Compound  Symmetry  System  lab value  Theory  Remark  Ionization energy [eV]
CdPbTe2(11-20) slab  R-3m  8.8-Å-thick slab  -  optB86b-vdW  -  4.86
CdZnS2  P3m1  (11-20) surface, 7.9 Å film  -  PBE+D3  -  6.19
SnCrTe3  -  sheet  -  PBEsol  -  4.83
SnSi3  C2/m  (100) surface, 6.6 Å film, hydrogen-capped  -  rev-vdW-DF2  -  4.92
AsIn2N(1 0 0) slab  Pmn21  7.8-Å-thick slab  -  r²SCAN  -  5.32
OPb  -  two-dimensional structure  -  HSE06@PBE  -  5.70
wurtzite CdTe(10-10) slab  -  15.7-Å-thick slab  CdTe (F-43m): ionisation energy 5.78 eV  PBEsol  -  5.14
Ce2O6Zr(10-10) slab  P-3m1  13.0-Å-thick slab  -  PBEsol  -  5.41
low quartz (O2Si)  -  (0001) surface plane, 9.1-Å-thick slab  O2Si (amorphous): ionisation energy 9.4 eV  PBE+D4  -  8.44
BiSSbTe2  R3m  two-dimensional structure, layer number N = 1  -  r2SCAN+D3(BJ)  doubtful  5.26
ordered In0.5Ga0.5Sb(11-20) slab  P3m1  4.5-Å-thick slab  -  PBEsol  -  4.96
O3PbSn(1 1 0) slab  Cmcm  12.4-Å-thick slab  -  r²SCAN  -  5.61
wurtzite OZn(10-10) slab  P63mc  5.7-Å-thick slab  ionisation energy 7.82 eV ((10-10) face)  PBEsol  -  5.91
InLi2O4Sc(1 0 0) slab  I-4m2  6.4-Å-thick slab  -  PBEsol  -  5.32
AlO6ScY2  -  slab model of the (11-20) surface, slab thickness of about 8 Å  -  optB88-vdW  -  6.45
BeCd2SSe2(0 1 0) slab  Imm2  12.3-Å-thick slab  -  PBE  -  5.43
MgO(1 1 0) slab  F-43m  9.6-Å-thick slab  MgO (Fm-3m): ionisation energy 6.7 eV (MIES)  r2SCAN+rVV10  -  5.81
ordered In0.5Ga0.5Se0.5Te0.5(1 0 0) slab  C2  12.7-Å-thick slab  -  LDA  -  5.24
AlAsBiGa(11-20) slab  R3m  4.3-Å-thick slab  -  PBE+D3(BJ)  -  4.88
ordered GaAs0.2Sb0.8(1 0 0) slab  Imm2  6.5-Å-thick slab  -  WC  -  4.64
ordered Sn0.5Ge0.5Bi2Te4  C2/m  two-dimensional structure, layer number N = 1  -  PW91  -  4.81
BN  Fmm2  sheet, 1 layer  -  optB88-vdW  -  6.04
CSi3(1 0 0) slab  Fmm2  10.2-Å-thick slab  -  PBE  -  4.95
LiNbO3-type LiO3Ta(11-20) slab  -  10.3-Å-thick slab  -  PW91  -  6.82
2H-LiNbS2(11-20) slab  -  8.3-Å-thick slab  -  PBEsol  -  4.09
Bi2MnTe4  R-3m  two-dimensional structure, layer number N = 1  -  LDA  -  4.85
BiLaOTe2(1 1 0) slab  P4/nmm  4.2-Å-thick slab  -  r2SCAN+D4  doubtful: the cells may differ in a second way, such as a distortion that only some of them made, so their differences needn't come from the stated change  4.96
BiSbTe3  P2/m  two-dimensional structure, layer number N = 1  -  r2SCAN+D3(BJ)  -  5.25
monoclinic Ga2S3(0 1 0) slab  Cc  6.6-Å-thick slab  -  PBEsol  -  5.98
F2PbS2Zr  -  two-dimensional structure  -  PBE  doubtful  6.71
rhombohedral Bi2Se3  -  two-dimensional structure, 3-layer  -  LDA  -  5.61
AgKS4Sb2(1 0 0) slab  C2  17.1-Å-thick slab  -  r2SCAN+D4  -  5.13